{"compound": "trigonal InAlN2", "space_group": "P3m1", "system": "uniaxial strain ε = -1.5% along [0001]", "method": "GGA-PBEsol", "unit cell dimension a [Å]": 3.329, "unit cell dimension c [Å]": 10.69, "density [g/cm^3]": 5.498, "mean nearest-neighbour distance [Å]": 1.965, "shortest Al–neighbor distance in the first coordination shell [Å]": 1.864, "distance from aluminum to the furthest atom in its first coordination sphere [Å]": 1.989}
{"compound": "rhombohedral LiSbNF", "space_group": "R3m", "method": "PBE+D3(BJ)", "lowest zone-centre optic mode frequency (negative when imaginary) [1/cm]": 45.48}
{"compound": "K3TaNb2O9", "space_group": "P4/mmm", "method": "r²SCAN", "calculated smallest direct gap [eV]": 2.435}
{"compound": "rhombohedral SnSi4Ge5", "space_group": "R3m", "method": "GGA-PBEsol", "unit cell dimension a [Å]": 3.990, "unit cell dimension c [Å]": 49.09, "density [g/cm^3]": 4.372, "mean nearest-neighbour distance [Å]": 2.414, "shortest Sn–neighbor distance in the first coordination shell [Å]": 2.542, "distance from tin to the furthest atom in its first coordination sphere [Å]": 2.635}
{"compound": "tetragonal MgHgI4", "space_group": "P-4m2", "method": "PBE+D3", "ΔE_f [eV per atom]": -0.98}
{"compound": "hcp Ni", "space_group": "P63/mmc", "system": "uniaxial strain ε = +1.6% along [1-100]", "method": "GGA-PBEsol", "atomic volume [A^3/atom]": 10.5, "measured": "unstrained Ni (Fm-3m): volume = 10.94 Å³/atom (diffraction)"}
{"compound": "tetragonal Mn2Sb", "space_group": "P4/nmm", "system": "+2.25% shear deformation between [001] and [110]", "method": "SevenNet-l3i5 (machine-learned potential)", "remark": "not the ground state", "E(ε) − E(0) [meV/atom]": 1.038, "shear stress component [GPa]": 0.878}
{"compound": "CuPt-ordered In2PAs", "space_group": "R3m", "system": "+1.5% biaxial strain in the (0001) plane", "method": "PET-OMAD-S+D3(BJ) (machine-learned potential)", "atomic volume [A^3/atom]": 26.5}
{"compound": "orthorhombic HfZr3O8", "space_group": "Amm2", "system": "under biaxial strain of -1% in the (001) plane", "method": "GGA-PBE", "harmonic mean of the directional hole effective masses [mₑ]": 1.264, "E(ε) − E(0) [meV/atom]": 4.196, "average in-plane stress (tensile positive) [GPa]": -5.541}
{"compound": "tetragonal CoNiCuAl", "space_group": "I-4m2", "method": "GGA-PBEsol", "magnetization M [μB per atom]": 0.22}
{"compound": "WC-type MoN", "space_group": "P-6m2", "method": "r²SCAN+D3(BJ)", "atomic volume [A^3/atom]": 10.0, "measured": "MoN (P63mc): volume = 10.01 Å³/atom (diffraction)"}
{"compound": "In5Ga3Se6S2", "space_group": "P3m1", "system": "+1.6% uniaxial strain along [0001]", "method": "PBE+D3(BJ)", "average transverse strain [%]": -0.166}
{"compound": "orthorhombic Na2FeO4", "space_group": "Cmcm", "system": "FM state", "method": "GGA-PBE", "largest local spin magnetic moment μ_spin [Bohr magnetons]": 1.261}
{"compound": "rhombohedral HfGeO4", "space_group": "R-3m", "method": "PET-OMat-S (machine-learned potential)", "remark": "without LO-TO splitting", "highest phonon wavenumber at q = 0 (without LO–TO splitting) [1/cm]": 1018}
{"compound": "InS", "space_group": "P63mc", "method": "PET-MAD-S 1.6 (machine-learned potential)", "ΔE (vs. I4/mcm phase) [meV/atom]": 189.6}
{"compound": "monoclinic Sn2Ge2SSe3", "space_group": "Pm", "system": "under 2 GPa pressure", "method": "PBE0@PBE", "calculated smallest direct gap [eV]": 1.729}
{"compound": "alpha-quartz GeO2", "method": "GW (G0W0 from PBE)", "calculated smallest direct gap [eV]": 5.797, "measured": "band gap = 6.6 eV (hexagonal, quartz type)"}
{"compound": "rhombohedral LaScBiAlO6", "space_group": "R3", "system": "+1.8% shear deformation between [11-20] and [1-100]", "method": "GGA-PBE", "calculated smallest direct gap [eV]": 2.620}
{"compound": "cubic TiO2", "space_group": "Fm-3m", "system": "same cell size and shape as ZrO2", "method": "LAK", "calculated smallest direct gap [eV]": 1.859, "measured": "unstrained TiO2 (anatase, I41/amd): smallest direct gap = 3.98 eV (experiment quoted from earlier work)"}
{"compound": "In4PAsSb2", "space_group": "Cm", "method": "PET-OMAD-S (machine-learned potential)", "ΔE_f [eV per atom]": -0.12}
{"compound": "Cu2Al3", "space_group": "Immm", "method": "MS2", "near-Fermi-level density of states (DOS, window half-width ≈ 0.2 eV) [states/eV per atom]": 0.346}
{"compound": "orthorhombic MgZrO3", "space_group": "Amm2", "method": "DFT-LDA", "ΔE_f [eV per atom]": -3.09}
{"compound": "monoclinic Co3Pd2", "space_group": "C2/m", "method": "MACE-MPA-0 (machine-learned potential)", "remark": "without LO-TO splitting", "highest phonon wavenumber at q = 0 (without LO–TO splitting) [1/cm]": 207}
{"compound": "orthorhombic W2MoO9", "space_group": "Cmmm", "system": "under biaxial strain of +2% in the (001) plane", "method": "MACE-MPA-0 (machine-learned potential)", "E(ε) − E(0) [meV/atom]": 15.36, "average in-plane stress (tensile positive) [GPa]": 7.574}